Simulation summary

Sc4PSeS2 (space group P2/m), +2% biaxial strain in the (100) plane by r2SCAN meta-GGA => calculated band gap 0.00 eV
monoclinic NiZr2GeSi (space group C2/m) by HISS => calculated band gap 0.00 eV
monoclinic AgSe2O5 (space group C2/c), -4.5% biaxial strain in the (001) plane by M06-SX => calculated band gap 0.00 eV
cubic CaRbH3 (space group Pm-3m), +1.6% biaxial strain in the (001) plane by r2SCAN meta-GGA => calculated band gap 3.77 eV
trigonal Ge3Cl2Br4 (space group P-3m1), +2.4% biaxial strain in the (0001) plane by GLLB-SC => calculated band gap 3.67 eV
orthorhombic Cd3MgSe3Te (space group Amm2) by HSE06 hybrid DFT => calculated band gap 1.52 eV
delta-Al3Ni2 by HSE06 hybrid DFT => calculated band gap 0.00 eV
TiNb11 (space group Cmmm) by HSE06 hybrid DFT => calculated band gap 0.00 eV
BaCdBiBr (space group P4/nmm) by optB86b-vdW => calculated band gap 0.00 eV
rhombohedral Ag6SbPSe6 (space group R3) by GGA-PBEsol => calculated band gap 0.64 eV
monoclinic Sn4Ge4SeSTe6 (space group Pm) by PBE0 => calculated band gap 1.17 eV
pyrochlore Mo2Y2O7, +1.6% uniaxial strain along [001] by HSE06 hybrid DFT => calculated band gap 0.00 eV
orthorhombic Br (space group Cmce), at 1 GPa by rVV10 => calculated band gap 1.08 eV
tetragonal Pt3BaSi (space group P4/nmm) by HSE06 hybrid DFT => calculated band gap 0.00 eV
cubic Cu4PtPd3 (space group Im-3m) by vdW-DF-cx => calculated band gap 0.00 eV
orthorhombic MnCo3Fe4 (space group Pmmm) by PBEsol+DMFT => calculated band gap 0.00 eV
rhombohedral ZnGeH6 (space group R-3) by MN12-SX => calculated band gap 0.00 eV
monoclinic FeNi2 (space group P2/m), +1.8% shear strain between [010] and [001] by r2SCAN meta-GGA => calculated band gap 0.00 eV
trigonal Al2Co2Si (space group P-3m1) by HSE06 hybrid DFT => calculated band gap 0.00 eV
MoN (space group P63/mmc), +0.8% uniaxial strain along [1-100] by GGA-PBEsol => calculated band gap 0.00 eV [measured: unstrained MoN (P63mc): band gap = 0 eV (a metal, no gap)]
monoclinic Ag4Au3Mg2 (space group C2/m), at 20 GPa by GGA-PBEsol => calculated band gap 0.00 eV
monoclinic C28H16S2 (space group P21/c), at 3 GPa by HISS => calculated band gap 2.42 eV
CoPt2Pd5 (space group I4/mmm), spins alternating (001) planes by r2SCAN meta-GGA => calculated band gap 0.00 eV
orthorhombic Lu3Si7 (space group Cmmm) by v2-sregTM => calculated band gap 0.00 eV
cubic Ti3ZnLi2O8 (space group P213) by HSE06 hybrid DFT => calculated band gap 4.94 eV
monoclinic PdZr3Si3 (space group C2/m), +4.5% biaxial strain in the (001) plane by r2SCAN meta-GGA => calculated band gap 0.00 eV
LaMnOTe2 (space group C2/m) by PBEsol+DMFT => calculated band gap 0.00 eV
orthorhombic CH3Cl3Sn (space group Pnma), at 3 GPa by r²SCAN0 => calculated band gap 6.14 eV
cubic TaSr6O8 (space group Fm-3m) by MS-PBEl => calculated band gap 0.00 eV
orthorhombic Ga2Al2CoFe2 (space group Fmmm), -3% biaxial strain in the (001) plane by HSE06 hybrid DFT => calculated band gap 0.00 eV
SnGeSSe (space group P2/m) by AM05 => calculated band gap 0.00 eV
tetragonal InAgRuMg (space group P-42m) by vdW-DF-cx => calculated band gap 0.00 eV